Computed values

r²SCAN+D3(BJ) gives Mn_V in V2Cl3Br3 (No. 189) (1 of 6 replaced) a density of states within about 0.4 eV of the Fermi energy of 0.513 states/eV per atom, a spin polarization around the Fermi energy of 99.96 %, a net spin magnetic moment per cell of 14 μ_B and a maximum spin magnetic moment on a single atom of 4.213 μ_B.
GAM gives the (11-20) face of Hf3TiBi2P2 (No. 156) (3.8 Å thick film) a vacuum work function of 4.1 eV.
DFT-PBEsol gives Pd substituting for Cu (site 1 of 2) in YbCu2 (P63/mmc) (1 in 24) a ΔE_sub of -1.0 eV.
MACE-MPA-0 (machine-learned potential) gives Ga substituting for B (site 2 of 2) in Al2B3N5 (Imm2) (1 in 15) a ΔE_sub of 1.6 eV.
DFT (r2SCAN) predicts that Fe3Nb3SO11 (No. 1) (far configuration) (remark: not the ground state; doubtful: it includes the strain energy of another functional's geometry) has a pair binding energy (negative = bound) of -0.689 eV.
hybrid DFT (HSE06) gives a two-dimensional crystal of Sr2ZnO2I2 a computed widest DOS gap near the Fermi level EF of 3.179 eV and a computed ε(lowest unoccupied) − ε(highest occupied) of 3.179 eV.
HSE03 predicts that MgYAgCu (No. 216) has a density of states within about 0.4 eV of the Fermi energy of 0.608 states/eV per atom.
BEEF-vdW gives MoSi7C8 (No. 156) a density of states within about 0.4 eV of the Fermi energy of 0.128 states/eV per atom.
MS-B86bl gives Mg2ZnCdS4 (No. 8) an orientationally averaged effective hole mass (harmonic average) of 0.629 m₀.
hybrid DFT (HSE06) gives the (010) face of PbHfO3 (No. 11) (10.3 Å thick film) a computed bandgap of 3.7 eV. As measured, bulk PbHfO3 (perovskite, Pbam) has a band gap of 3.4 eV (optical measurement).
rev-vdW-DF2 predicts that Sb substituting for Sn in α-SnO (P4/nmm) (25% Sb) has a density of states within about 0.4 eV of the Fermi energy of 0.243 states/eV per atom.
r²SCAN+rVV10 predicts that Ti_Ni⁰ in TiCo2Ni (No. 123) (32-atom supercell) (remark: doubtful) has a density of states within about 0.4 eV of the Fermi energy of 0.685 states/eV per atom, a spin polarization around the Fermi energy of -51.37 %, a net spin magnetic moment per cell of 13.2 μ_B and a maximum spin magnetic moment on a single atom of 1.276 μ_B.
r²SCAN+rVV10 predicts that the (100) surface of ZrTi3N4 (I4/mmm) (8.6 Å film) has a surface energy σ of 1.7 J m-2.
DFT-PBEsol gives Ti_Hf (11-fold site) in Hf2Ge (No. 189) (1 of 18 replaced) a density of states within about 0.4 eV of the Fermi energy of 0.548 states/eV per atom.
MS-PBEl predicts that Y5ErO9 (No. 157) (middle pair) has a net spin magnetic moment per cell of 6 μ_B and a maximum spin magnetic moment on a single atom of 2.892 μ_B.
DFT-PBEsol gives AuAl7 (No. 225) (remark: doubtful) a density of states within about 0.4 eV of the Fermi energy of 0.376 states/eV per atom.
LDA+U gives Ni substituting for Ge in chalcopyrite CdGeP2 (I-42d) (1 in 8) a computed ε(lowest unoccupied) − ε(highest occupied) of 0.000 eV.
DFT (r2SCAN) predicts that the (010) face of Mg2Pt3Pd8 (No. 2) (11.8 Å thick film) has a density of states within about 0.2 eV of the Fermi energy of 1.201 states/eV per atom.
hybrid DFT (HSE06) predicts that the (110) surface of CuGaGe (F-43m) (6.1 Å film) has a vacuum work function of 4.6 eV.
HSE03+SOC gives the (100) face of NbPt2 (No. 71) (5.6 Å thick film) (remark: doubtful: it includes the strain energy of another functional's geometry) a surface energy σ of 2.4 J m-2.
DFT (r2SCAN) predicts that Y4HfN5 (No. 87) has a density of states within about 0.4 eV of the Fermi energy of 0.137 states/eV per atom.
HISS+SOC gives the (100) face of YTaN2O (No. 62) (8.5 Å thick film) a computed bandgap of 3.1 eV. Measurements on bulk YTaN2O (alloy, Pnma) find a band gap of 2.1 eV (diffuse reflectance).
MACE-MPA-0 (machine-learned potential) gives Li substituting for Pd (site 4 of 4) in Zr2Pd9Zn (P4/mmm) (1 in 36) a ΔE_sub of 0.2 eV.
hybrid DFT (HSE06) predicts that the (001) surface of HfTi2V2N5 (I4/mmm) (10.6 Å film) (remark: doubtful: it includes the strain energy of another functional's geometry) has a surface energy σ of 1.2 J m-2.
WC gives the (010) face of LaYCo2 (No. 38) (10.0 Å thick film) (remark: doubtful: it includes the strain energy of another functional's geometry) a surface energy σ of 1.6 J m-2.
DFT (r2SCAN) gives a neutral Sc-on-In antisite (site 3 of 3) in ScIn6GaN8 (C2/m) (32-atom cell, from the pure elements) a ΔEf of -4.4 eV.
hybrid DFT (HSE06) gives a neutral Ti-on-Au antisite (site 2 of 5) in TiAu9 (C2/m) (30-atom cell) a density of states within about 0.4 eV of the Fermi energy of 0.330 states/eV per atom.
DFT (LDA) predicts that HfZrTiTe6 (No. 8) has a density of states within about 0.4 eV of the Fermi energy of 0.431 states/eV per atom.
r²SCAN+SOC predicts that the (10-10) face of La3RhPt2Sn3 (No. 189) (13.1 Å thick film) (remark: doubtful: it includes the strain energy of another functional's geometry) has a surface energy σ of 1.2 J m-2.
DFT (r2SCAN) predicts that the (010) face of Cr4Ni (No. 69) (7.7 Å thick film) has a vacuum work function of 4.9 eV.
DFT-PBEsol predicts that the (11-20) face of Na2TiTeO6 (No. 148) (10.8 Å thick film) has a surface energy σ of 1.0 J m-2.
PET-OMat-S (machine-learned potential) predicts that AgSbSe3 (No. 12) has a wavenumber of the lowest-lying optical phonon at the Brillouin zone centre (negative if imaginary) of 42.28 1/cm.